* Ti3Zn in No. 221: r2SCAN shear modulus 55 GPa, Young's modulus 142 GPa
* Heusler Ru2TiAl: r2SCAN shear modulus 98 GPa, Young's modulus 257 GPa
* NiZnAl2 in No. 136: PBEsol shear modulus 71 GPa, Young's modulus 177 GPa
* ErTaIr6 in No. 123: r2SCAN shear modulus 163 GPa, Young's modulus 410 GPa
* Na3LuF6 in No. 146: r2SCAN shear modulus 21 GPa, Young's modulus 54 GPa
* Ti4Tc2O in No. 227: r2SCAN shear modulus 88 GPa, Young's modulus 230 GPa
* LuScO3 in No. 161: r2SCAN shear modulus 82 GPa, Young's modulus 212 GPa
* antiperovskite Ti3AlN: r2SCAN shear modulus 28 GPa, Young's modulus 81 GPa
* ZrNb2AlC2 in P63/mmc: r2SCAN shear modulus 136 GPa, Young's modulus 330 GPa
* C in No. 227: r2SCAN shear modulus 548 GPa, Young's modulus 1171 GPa; vs measured: shear modulus 536 GPa (diamond, Voigt average of single-crystal constants), Young's modulus 1100 GPa (diamond, bulk)
* Sc5HfN5 in C2/m: r2SCAN shear modulus 146 GPa, Young's modulus 350 GPa
* Sn2GeN4 in No. 227: r2SCAN shear modulus 136 GPa, Young's modulus 334 GPa
* Y3CoNi2Al3 in No. 189: r2SCAN shear modulus 33 GPa, Young's modulus 89 GPa
* Pt4InSn in No. 26: r2SCAN shear modulus 42 GPa, Young's modulus 117 GPa
* CsScHf3Zr8N16 in No. 164: r2SCAN shear modulus 24 GPa, Young's modulus 62 GPa
* ordered inverse spinel Mg2SnO4 in No. 91: r2SCAN shear modulus 75 GPa, Young's modulus 192 GPa
* ZnSbP in P41212: r2SCAN shear modulus 33 GPa, Young's modulus 83 GPa
* Hf4C3N in No. 166: r2SCAN shear modulus 201 GPa, Young's modulus 476 GPa
* Li2TaIr4Al in No. 123: PBEsol shear modulus 104 GPa, Young's modulus 270 GPa
* TiMoB4 in No. 191: r2SCAN shear modulus 225 GPa, Young's modulus 535 GPa
* Nb6AuIn in P4/mmm: r2SCAN shear modulus 62 GPa, Young's modulus 167 GPa
* Mn2Fe3Si in P4/nmm: r2SCAN shear modulus 76 GPa, Young's modulus 192 GPa
* TeO3 in No. 204: r²SCAN+rVV10 shear modulus 113 GPa, Young's modulus 266 GPa
* NbN in No. 189: r2SCAN shear modulus 177 GPa, Young's modulus 444 GPa; vs measured: NbN (hexagonal epsilon, P63/mmc): shear modulus 201 GPa (ceramic, 300 K, ultrasonic measurements); NbN (ε, hexagonal, P63/mmc): Young's modulus 480 GPa